Calculated properties

1. WNb4Si in #124: MACE-MPA-0 (machine-learned potential) mean atomic volume 17.4 Å3/atom
2. CuPt-ordered In2PAs, +1% uniaxial strain parallel to [0001]: GGA-PBE mean atomic volume 28.0 Å3/atom
3. YH3O3 in #173: LAK computed minimum direct energy gap 4.764 eV
4. FePtNi2 in P2/m: EAM (force field) (remark: without LO-TO splitting) top zone-centre optical mode 287 cm⁻¹
5. orthorhombic TaLaO4, under biaxial strain of +2.4% in the (001) plane: WC mean atomic volume 13.8 Å3/atom; vs experiment: unstrained TaLaO4 (Cmc21): volume 13.70 Å³/atom (diffraction)
6. ScLiBa2O4 in #123, under biaxial strain of -1% in the (001) plane: RPBE electron effective mass m* 0.54 m_e
7. SnMn2S4 in #65, under biaxial strain of -2.4% in the (001) plane: r²SCAN (remark: doubtful: the gap is so narrow that the bands may be crossed or inverted) computed minimum direct energy gap 0.699 eV
8. MgO in #223, biaxially strained by -3% in the (001) plane, cell otherwise fixed: PBE0 computed minimum direct energy gap 5.184 eV; vs experiment: unstrained MgO (Fm-3m): band gap 7.8 eV
9. InSb: PBEsol+D3(BJ) mean atomic volume 34.0 Å3/atom; vs experiment: volume 33.98 Å³/atom (diffraction)
10. Ga2InLi3S6, two-dimensional structure: GGA-PBEsol ionization potential 6.92 eV
11. SiGe5N8 in Pm, +2.4% biaxial strain in the (001) plane: GGA-PBEsol ⟨σ∥⟩ (tension positive) 8.102 GPa
12. MgZnO2 in P-4m2, at 15 GPa: PET-OMAD-S (machine-learned potential) mean atomic volume 10.0 Å3/atom
13. WMoTe4 in P-3m1, +0.8% biaxial strain in the (0001) plane: LDA harmonic average of the effective mass of holes over crystal directions 1.455 m_e
14. SnTiZrSe6, two-dimensional structure: HSE06 electron affinity 5.22 eV
15. Cr3Mo3Si2 in #155, -3% uniaxial strain parallel to [0001]: GGA-PBEsol D(E) averaged from about 0.2 eV below to about 0.2 eV above EF 0.641 states/eV per atom, ΔE vs. the undeformed cell 13.31 meV atom⁻¹, uniaxial stress (tension positive) -10.88 GPa
16. Zr2Hf3S10, two-dimensional structure, uniaxial strain of +1% parallel to the shortest primitive vector: RPBE (remark: doubtful) electron effective mass m* 0.55 m_e